Calculated properties

crystal & space group & case & theory & volume per atom [Å^3/atom] & expt. \\
\hline
Li$_{2}$SiTe$_{3}$ & Imm2 & - & LDA & 27.6 & - \\
SiSe2 & Ibam & +1.5% uniaxial strain along [100] & HSE06+D3 & 30.1 & unstrained SiSe2 (Ibam): volume 28.25 Å³/atom (diffraction) \\